| compound | space group | system | functional | remark | result | observed |
|---|---|---|---|---|---|---|
| trigonal HfTiS4 (hafnium titanium sulfide) | No. 156 | - | r2SCAN+rVV10 | - | electron effective mass m* 1.01 m_e | - |
| hexagonal CaCdGe (calcium cadmium germanide) | No. 189 | on the lattice of CaCdSn | PBEsol | - | computed bandgap energy 0.00 eV | - |
| trigonal Ga3AlAs4 (gallium aluminum arsenide) | No. 156 | - | LDA | without LO-TO splitting | maximum zone-center phonon frequency (no LO-TO splitting) 373 cm^-1 | - |
| trigonal Ga2SiTe | No. 156 | +2% biaxial strain in the (0001) plane, other dimensions held | r2SCAN+rVV10 | - | strain energy per atom 9.208 meV per atom; avg. in-plane stress (+ = tension) 2.833 GPa | - |
| BaMoP2O8 | C2/m | - | PET-OMat-S (machine-learned potential) | - | average volume per atom 14.9 Å³/atom | volume 14.06 Å³/atom (diffraction) |
| Sb3GaSe4Te2 | - | sheet, +1% biaxial strain in its plane | GLLB-SC | - | computed bandgap energy 0.93 eV | - |
| W2SnReS8 | P3m1 | - | PBE+D3(BJ) | - | average volume per atom 18.5 Å³/atom | - |
| orthorhombic RbKFe2F8 (rubidium potassium iron fluoride) | No. 59 | - | PBE+U | - | unit-cell parameter a 7.765 Å; lattice constant b 7.767 Å; c 6.201 Å | - |
| 3C-SiC | F-43m | - | PBE+D3(BJ) | - | energy relative to the P63mc (form 1) phase -0.94 meV per atom | - |
| tetragonal CsScBr2Cl | No. 123 | +0.75% biaxial strain in the (110) plane | PBEsol | - | density of states within about 0.2 eV of the Fermi energy 0.531 states/eV per atom; strain energy per atom 0.535 meV per atom; avg. in-plane stress (+ = tension) 0.446 GPa | - |
| rutile NiF2 | P42/mnm | +2.4% biaxial strain in the (001) plane, other dimensions held | PBE+U | - | maximum local spin moment 1.872 Bohr magnetons; strain energy per atom 7.242 meV per atom; avg. in-plane stress (+ = tension) 4.657 GPa | unstrained NiF2 (tetragonal, P42/mnm): ordered moment 2 μB (for Ni, 23 K) |
| rhombohedral Ti5V2C2N5 | No. 160 | +3% biaxial strain in the (0001) plane | r2SCAN | - | density of states within about 0.4 eV of the Fermi energy 0.460 states/eV per atom; strain energy per atom 29.69 meV per atom; avg. in-plane stress (+ = tension) 16.40 GPa | - |